{"compound": "cubic ordered Al₀.₂₅Ga₀.₇₅N", "space_group": "Pm3̄m", "method": "PBE", "Poisson's ratio (Hill)": 0.218, "aggregate compressional wave velocity V_P [km s⁻¹]": 8.117, "isotropic aggregate V_S [km s⁻¹]": 4.872, "Debye temperature from elastic constants [K]": 759.3}
{"compound": "Si-I", "experiment": "Poisson's ratio = 0.28 (diamond cubic, 300 K, (100) orientation), Vickers hardness = 12 GPa, longitudinal speed of sound = 9.2 km/s, transverse speed of sound = 5.35 km/s (298 K, isotropic average from elastic moduli), Debye temperature = 645 K (cubic, single crystal)", "method": "PBEsol", "Poisson's ratio (Hill)": 0.232, "theoretical Vickers hardness (H_v, empirical model) [GPa]": 9.245, "aggregate compressional wave velocity V_P [km s⁻¹]": 8.697, "isotropic aggregate V_S [km s⁻¹]": 5.141, "Debye temperature from elastic constants [K]": 623.3}
{"compound": "cubic ordered ZnTe₀.₂₅Se₀.₇₅", "space_group": "P4̄3m", "method": "r2SCAN", "Poisson's ratio (Hill)": 0.293, "aggregate compressional wave velocity V_P [km s⁻¹]": 4.294, "isotropic aggregate V_S [km s⁻¹]": 2.324, "Debye temperature from elastic constants [K]": 267.7}
{"compound": "MgAg2", "space_group": "Fd-3m", "method": "r2SCAN", "Poisson's ratio (Hill)": 0.348, "aggregate compressional wave velocity V_P [km s⁻¹]": 4.078, "isotropic aggregate V_S [km s⁻¹]": 1.970, "Debye temperature from elastic constants [K]": 245.8}
{"compound": "ScRu3C", "space_group": "Pm-3m", "method": "PBE", "Poisson's ratio (Hill)": 0.253, "aggregate compressional wave velocity V_P [km s⁻¹]": 6.947, "isotropic aggregate V_S [km s⁻¹]": 3.997, "Debye temperature from elastic constants [K]": 554.7}
{"compound": "zinc-blende Si₀.₅Ge₀.₅", "method": "PBE", "Poisson's ratio (Hill)": 0.197, "theoretical Vickers hardness (H_v, empirical model) [GPa]": 8.487, "aggregate compressional wave velocity V_P [km s⁻¹]": 6.249, "isotropic aggregate V_S [km s⁻¹]": 3.838, "Debye temperature from elastic constants [K]": 450.6}
{"compound": "cubic Hf₃VC₄", "space_group": "Pm3̄m", "method": "PBEsol", "Poisson's ratio (Hill)": 0.207, "aggregate compressional wave velocity V_P [km s⁻¹]": 6.694, "isotropic aggregate V_S [km s⁻¹]": 4.066, "Debye temperature from elastic constants [K]": 591.9}
{"compound": "cubic In₄CN₃", "space_group": "Pm3̄m", "system": "on the lattice of Zr4CN3", "method": "PBEsol", "Poisson's ratio (Hill)": 0.284, "aggregate compressional wave velocity V_P [km s⁻¹]": 6.494, "isotropic aggregate V_S [km s⁻¹]": 3.567, "Debye temperature from elastic constants [K]": 516.6}
{"compound": "vacancy-ordered double perovskite Rb₂TiCl₆", "method": "BLYP", "Poisson's ratio (Hill)": 0.293, "aggregate compressional wave velocity V_P [km s⁻¹]": 2.745, "isotropic aggregate V_S [km s⁻¹]": 1.486, "Debye temperature from elastic constants [K]": 156.4}
{"compound": "MoO2", "space_group": "Fd-3m", "system": "on the lattice of MnO2", "method": "PBEsol", "Poisson's ratio (Hill)": 0.372, "aggregate compressional wave velocity V_P [km s⁻¹]": 5.371, "isotropic aggregate V_S [km s⁻¹]": 2.422, "Debye temperature from elastic constants [K]": 368.5}
{"compound": "B1 TiC", "experiment": "Poisson's ratio = 0.191, longitudinal speed of sound = 10.12 km/s (ceramic, ultrasonic pulse-echo), transverse speed of sound = 6.1 km/s (ceramic, 96% dense, pulse-echo ultrasonic), Debye temperature = 845 K (calorimetric, per gram-atom of alloy, low-temperature heat capacity)", "method": "LDA", "Poisson's ratio (Hill)": 0.218, "aggregate compressional wave velocity V_P [km s⁻¹]": 10.35, "isotropic aggregate V_S [km s⁻¹]": 6.216, "Debye temperature from elastic constants [K]": 960.1}
{"compound": "cubic PbTiO₃", "space_group": "Pm3̄m", "experiment": "PbTiO3 (perovskite, P4mm): Poisson's ratio = 0.2 (ceramic, approximate); PbTiO3 (P4mm): Debye temperature = 337 K (polycrystal, calorimetric, specific heat)", "method": "PBE", "Poisson's ratio (Hill)": 0.276, "aggregate compressional wave velocity V_P [km s⁻¹]": 6.043, "isotropic aggregate V_S [km s⁻¹]": 3.359, "Debye temperature from elastic constants [K]": 480.2}
{"compound": "zinc-blende GaN", "space_group": "F4̄3m", "experiment": "Knoop hardness = 1830 kgf/mm² (zincblende); GaN (P63mc): Poisson's ratio = 0.18 (single crystal, 298 K), longitudinal speed of sound = 7.8 km/s (from the single-crystal elastic constants), transverse speed of sound = 4.444 km/s (single crystal, average of measured single-crystal elastic constants), Debye temperature = 600 K (298 K)", "method": "r2SCAN", "Poisson's ratio (Hill)": 0.260, "theoretical Vickers hardness (H_v, empirical model) [GPa]": 17.15, "aggregate compressional wave velocity V_P [km s⁻¹]": 7.588, "isotropic aggregate V_S [km s⁻¹]": 4.319, "Debye temperature from elastic constants [K]": 634.8}
{"compound": "cubic GeHf₅N₈", "space_group": "F4̄3m", "method": "PBEsol", "Poisson's ratio (Hill)": 0.294, "aggregate compressional wave velocity V_P [km s⁻¹]": 6.028, "isotropic aggregate V_S [km s⁻¹]": 3.254, "Debye temperature from elastic constants [K]": 466.3}
{"compound": "half-Heusler ScNiBi", "method": "r2SCAN", "Poisson's ratio (Hill)": 0.244, "aggregate compressional wave velocity V_P [km s⁻¹]": 4.577, "isotropic aggregate V_S [km s⁻¹]": 2.663, "Debye temperature from elastic constants [K]": 324.2}
{"compound": "cubic PbSnO₃", "space_group": "Pm3̄m", "system": "on the lattice of PbTiO3", "method": "PBEsol", "Poisson's ratio (Hill)": 0.311, "aggregate compressional wave velocity V_P [km s⁻¹]": 6.452, "isotropic aggregate V_S [km s⁻¹]": 3.378, "Debye temperature from elastic constants [K]": 490.6}
{"compound": "cubic CdS", "space_group": "F4̄3m", "system": "on the lattice of CdSe", "experiment": "unstrained CdS (P63mc): Debye temperature = 210 K (300 K); unstrained CdS (hexagonal, P63mc): Poisson's ratio = 0.38 (293 K, polycrystal average from single-crystal data); unstrained CdS (wurtzite, P63mc): longitudinal speed of sound = 4.24 km/s, transverse speed of sound = 1.84 km/s", "method": "PBE+D3(BJ)", "Poisson's ratio (Hill)": 0.252, "aggregate compressional wave velocity V_P [km s⁻¹]": 3.614, "isotropic aggregate V_S [km s⁻¹]": 2.080, "Debye temperature from elastic constants [K]": 224.8}
{"compound": "cubic Mg₃Sb", "space_group": "Pm3̄m", "method": "PBEsol", "Poisson's ratio (Hill)": 0.322, "aggregate compressional wave velocity V_P [km s⁻¹]": 4.370, "isotropic aggregate V_S [km s⁻¹]": 2.238, "Debye temperature from elastic constants [K]": 265.1}
{"compound": "alpha-CsSnBr₃", "method": "LDA", "Poisson's ratio (Hill)": 0.315, "aggregate compressional wave velocity V_P [km s⁻¹]": 2.982, "isotropic aggregate V_S [km s⁻¹]": 1.550, "Debye temperature from elastic constants [K]": 155.3}
{"compound": "pyrite-type RuO₂", "experiment": "RuO2 (P42/mnm): Debye temperature = 587 K (single crystal, calorimetric, T^3 term of specific heat)", "method": "r2SCAN", "Poisson's ratio (Hill)": 0.275, "aggregate compressional wave velocity V_P [km s⁻¹]": 8.261, "isotropic aggregate V_S [km s⁻¹]": 4.603, "Debye temperature from elastic constants [K]": 722.0}
{"compound": "zinc-blende ZnS", "experiment": "Poisson's ratio = 0.29 (sphalerite, CVD material), longitudinal speed of sound = 5.31 km/s (sphalerite, mean value for mineral), transverse speed of sound = 2.78 km/s (from the shear modulus and density), Debye temperature = 315 K (cubic, 300 K)", "method": "PBEsol", "Poisson's ratio (Hill)": 0.309, "aggregate compressional wave velocity V_P [km s⁻¹]": 5.460, "isotropic aggregate V_S [km s⁻¹]": 2.870, "Debye temperature from elastic constants [K]": 356.7}
{"compound": "Ag", "space_group": "Fm-3m", "experiment": "Poisson's ratio = 0.36 (polycrystal, 298 K), longitudinal speed of sound = 3600 m/s (typical value), transverse speed of sound = 1690 m/s, or 1.69 km/s (fcc), Debye temperature = 220 K (approximate value)", "method": "PBE", "Poisson's ratio (Hill)": 0.363, "aggregate compressional wave velocity V_P [km s⁻¹]": 3.560, "isotropic aggregate V_S [km s⁻¹]": 1.652, "Debye temperature from elastic constants [K]": 212.0}
{"compound": "cubic TaMo₃C₄", "space_group": "Pm3̄m", "method": "PBE", "Poisson's ratio (Hill)": 0.280, "aggregate compressional wave velocity V_P [km s⁻¹]": 7.452, "isotropic aggregate V_S [km s⁻¹]": 4.120, "Debye temperature from elastic constants [K]": 621.4}
{"compound": "FeGa4", "space_group": "Im-3m", "method": "PET-OMat-S (machine-learned potential)", "Poisson's ratio (Hill)": 0.281, "aggregate compressional wave velocity V_P [km s⁻¹]": 4.797, "isotropic aggregate V_S [km s⁻¹]": 2.645, "Debye temperature from elastic constants [K]": 339.3}